Simulation summary

Compound & Space group & Case & Theory & Remark & Total magnetic moment per atom [μB per atom] & experiment \\
\hline
Zn2VSe4 & I-4 & - & optPBE-vdW & - & 0.14 & - \\
cubic MgZrCo4 & F-43m & - & r²SCAN & - & 0.88 & - \\
Cr3Fe3N2 & P312 & 2 + 2 superlattice & r²SCAN & - & 1.12 & - \\
Sr2FeRuO6 & Fm-3m & - & LAK & - & 0.80 & - \\
tetragonal Mn2FeIr2CoAlGa & P-4m2 & (2+2) SL & GGA-PBEsol & - & 0.88 & - \\
Ba2Mg4CoPt & Amm2 & 1 + 1 superlattice & optB86b-vdW & - & 0.00 & - \\
tetragonal Fe3Pd2Pt2Ni & I4mm & (1+1) SL & r²SCAN & - & 1.50 & - \\
tetragonal U2CuNiP4 & P-4m2 & (1+1) SL & r²SCAN & - & 0.53 & - \\
trigonal GdLuO3 & P-3m1 & (2+2) SL & r²SCAN+SOC & - & 1.40 & - \\
IrNi4 & I4/m & - & WC & - & 0.00 & - \\
B2 MnRh & - & - & BLYP & - & 2.04 & - \\
CoNiCuAl3 & Pmmm & 1 + 1 superlattice & GGA-PBEsol & - & 0.05 & - \\
Heusler Co2MnSi & Fm-3m & - & LDA & - & 1.25 & saturation moment per atom 1.25 μB (Heusler L2_1, low temperature magnetometry) \\
monoclinic Au2MnRhS4 & P2 & (1+1) SL & r²SCAN & - & 0.47 & - \\
tetragonal MoWFe2Pt4 & P4/mmm & (1+1) SL & mBEEF & - & 0.87 & - \\
orthorhombic Mn4Fe2Pb3Ge3 & Pmma & (2+2) SL & HSE06 & - & 1.53 & - \\
rhombohedral Cu2CrSbTe4 & R-3m & (1+1) SL & GGA-PBEsol & - & 0.38 & - \\
tetragonal MnFeNi4Ga2 & P4/mmm & - & LDA & - & 0.94 & - \\
tetragonal U2AsPS2 & P4/nmm & (1+1) SL & LDA & - & 0.67 & - \\
tetragonal Fe2Pt2NiAuCu2 & P-4m2 & (1+1) SL & WC & - & 0.96 & - \\
orthorhombic Co2Cu3Pd3 & Pmmm & (1+1) SL & GGA-PBEsol & - & 0.57 & - \\
hexagonal GdNiGe & P63/mmc & - & r²SCAN & - & 2.45 & - \\
CrFeIr6 & P4/mmm & 1 + 1 superlattice & optPBE-vdW & - & 0.51 & - \\
trigonal Sr2MnZnO2S2 & P3m1 & - & r²SCAN & - & 0.62 & - \\
tetragonal UBiTe & P4/nmm & - & TM & - & 0.90 & saturation moment per atom 0.7333 μB (single crystal, along c, 2 K, VSM magnetisation against field) \\
Rb2MnBr2Cl2 & Cmm2 & 2 + 2 superlattice & GGA-PBEsol & not the ground state & 0.71 & - \\
orthorhombic BaMg2Co & Cmcm & - & r²SCAN & - & 0.34 & - \\
tetragonal MnPtNi2 & I-4m2 & - & LDA & not the ground state & 0.84 & - \\
Sr2MnZnO2SeS & P3m1 & 1 + 1 superlattice & N12-SX & - & 0.62 & - \\
A15 V3Ga & Pm-3n & - & OFR2 & - & 0.27 & - \\
FeCo4Pd3 & I4/mmm & - & GGA-PBEsol & doubtful & 1.34 & - \\
tetragonal MnCu4ZnIn2 & P4/mmm & - & HISS & - & 0.55 & - \\